Calculated properties

ordered Hf0.5Ti0.5C [R-3m, no. 166], -1.5% equibiaxial strain in (0001) | LAK | density of states within about 0.2 eV of the Fermi energy 0.116 states/eV per atom
Ge3Si3N8 [R-3m], +1.2% uniaxial strain along [0001] | DFT-PBEsol | calculated band-gap energy 2.5 eV
MgO [F-43m, no. 216] | GW (G0W0@PBE) | calculated band-gap energy 6.0 eV; vs expt.: MgO (rock salt, Fm-3m): band gap 7.7 eV
AlIn2N3 [P-3m1, no. 164], at p = 8 GPa | r²SCAN+rVV10 | electron band mass 0.18 m_e
LiCaAlAs2 [Pmmm] | PW91 | density of states within about 0.2 eV of the Fermi energy 0.458 states/eV per atom
fluorite-type CuAl2, -1.5% equibiaxial strain in (001) | PET-OMat-S (machine-learned potential) (remark: without LO-TO splitting) | top zone-centre optical mode 295 cm-1
NbC [P63/mmc, no. 194] | DFT-PBEsol | average volume per atom 12 Å³/atom; vs expt.: NbC (Fm-3m): volume 11.16 Å³/atom (diffraction)
SnAl2SrO6 [I-42m, no. 121], at p = 4 GPa | DFT-PBEsol | calculated band-gap energy 1.0 eV
NaAlSSe [R3m] | DFT-PBE | calculated band-gap energy 1.1 eV
Sn2Cu3Ag3 [Pm, no. 6], (001)-plane biaxial strain: +3%, cell clamped out of plane | DFT-PBEsol | mean NN distance 2.755 Å | shortest Sn–X distance (X in the first shell) 2.749 Å | longest Sn–neighbour distance in the first coordination sphere 3.089 Å
NbO2F [P4/mmm, no. 123] | rSCAN | average volume per atom 15 Å³/atom
cuprite (Cu2O) | DFT (LDA) | bulk modulus B 146 GPa; vs expt.: bulk modulus 110 GPa (cuprite, low-temperature limit)
Hg4Te2SeS [Cm, no. 8] | DFT-PBEsol | hole effective mass m_h* harmonically averaged over directions 1.193 m_e
TiZrBa2O6 [P4mm, no. 99] | GW (G0W0@PBE) | calculated band-gap energy 4.1 eV; vs expt.: TiZrBa2O6 (alloy, Pm-3m): band gap 3.3 eV (diffuse reflectance)
fluorite CaF2 | DFT-r2SCAN | lowest optical phonon frequency at Γ (imaginary shown as negative) 272.7 cm-1
TlMo3Te3 [P63/m, no. 176], under uniaxial strain of -0.75% in the [11-20] direction | DFT-PBEsol | average volume per atom 25 Å³/atom; vs expt.: unstrained TlMo3Te3 (P63/m): volume 25.20 Å³/atom (diffraction)
BiAlO3 [R3c], on the lattice of BiFeO3 | DFT-PBE | mean NN distance 1.978 Å | mean bond length between the Al site and its 6 nearest neighbours 2.019 Å
BaCuVF6 [P-31c] | PBE+U | a-axis lattice constant 5.633 Å | c 10.99 Å
Fe3CoPt4 [C2/m], +1% uniaxial strain along [001] | DFT-PBE | average volume per atom 14 Å³/atom
ordered Mg0.5Zn0.5O [P3m1, no. 156], +1% equibiaxial strain in (11-20) | DFT-PBEsol | a-axis lattice constant 3.283 Å | c 5.182 Å | density 4.220 g cm⁻³ | mean NN distance 1.978 Å | shortest O–X distance (X in the first shell) 1.969 Å | longest O–neighbour distance in the first coordination sphere 1.996 Å
D022 Ni3V | DFT (LDA) | density of states within about 0.2 eV of the Fermi energy 0.656 states/eV per atom | mean carrier speed at the Fermi energy 2.751 10⁵ m/s
AgW4Ta3 [Pm, no. 6] | DFT-PBE | density of states within about 0.2 eV of the Fermi energy 0.718 states/eV per atom
In6P3As2Sb [P3m1, no. 156], -1% equibiaxial strain in (0001) | PW91 | average volume per atom 29 Å³/atom
ordered Ta0.4Nb0.6As [C2/m, no. 12], at p = 12 GPa | DFT-PBEsol (remark: doubtful: the cells may differ in a second way, such as a distortion that only some of them made, so their differences needn't come from the stated change) | density of states within about 0.2 eV of the Fermi energy 0.424 states/eV per atom